Simulation summary

## Ba₂TiTaO₆ [P4/mmm]
r²SCAN results
cell volume per atom: 13.3 Å³/atom

## CsHgBr₃ [I4/mcm], at p = 0.5 GPa
PBE+D3 results
remark: doubtful
cell volume per atom: 35.1 Å³/atom
experiment: CsHgBr3 (P32) at ambient pressure: volume = 37.04 Å³/atom (296 K, diffraction)

## TiB [Pnma], +1% biaxial strain in the (100) plane
CHGNet 0.3.0 (machine-learned potential) results
cell volume per atom: 10.8 Å³/atom
experiment: unstrained TiB (Pnma): volume = 10.67 Å³/atom (diffraction)

## BaSrHf₂O₆ [Pmm2], [001] axis strained uniaxially by +3.6%
PET-OMAD-S (machine-learned potential) results
cell volume per atom: 14.3 Å³/atom

## TiSiO₄ [F4̄3m]
r²SCAN results
cell volume per atom: 20.5 Å³/atom

## ordered Ge₀.₅Si₅.₅C [R3m], under biaxial strain of -1.2% in the (0001) plane
PET-OMat-S (machine-learned potential) results
cell volume per atom: 17.3 Å³/atom

## In₂CoNiBi₂ [R3m], [0001] axis strained uniaxially by +0.75%
PBEsol results
cell volume per atom: 21.0 Å³/atom

## YScInN3 [Cmcm]
PBEsol results
cell volume per atom: 12.9 Å³/atom